DFT results

GdAgHg₄Cd₆Te₆Se₆ [P1, #1] | r2SCAN+rVV10 | mean atomic volume: 32 Å³/atom
BeZn₂Si₃As₆ [Pna2₁, #33] | r²SCAN | mean atomic volume: 21 Å³/atom
SbTe₂ [P3m1, #156] | r2SCAN+D4 | mean atomic volume: 33 Å³/atom
BiICl₄ [C2/c, #15] | r2SCAN+D4 | mean atomic volume: 34 Å³/atom
RhBe₂Al [Fm-3m, #225] | r²SCAN | mean atomic volume: 11 Å³/atom
H2TeO4 [P21/c] | r2SCAN+rVV10 | mean atomic volume: 9 Å³/atom
Zr₂InN [P6₃/mmc, #194] | r²SCAN | mean atomic volume: 17 Å³/atom
Ag₃TeBr [P2₁3, #198] | r2SCAN+rVV10 | mean atomic volume: 26 Å³/atom
WTcIr2 [Ama2] | r²SCAN | mean atomic volume: 14 Å³/atom
AuGa [Pnma, #62] | r²SCAN | mean atomic volume: 18 Å³/atom [measured: volume = 17.14 Å³/atom (diffraction)]
Cs3BS3 [P21/c] | r²SCAN | mean atomic volume: 34 Å³/atom [measured: volume = 33.02 Å³/atom (diffraction)]
Mn₃FeTa₂N₆ [P2₁, #4] | r²SCAN | mean atomic volume: 13 Å³/atom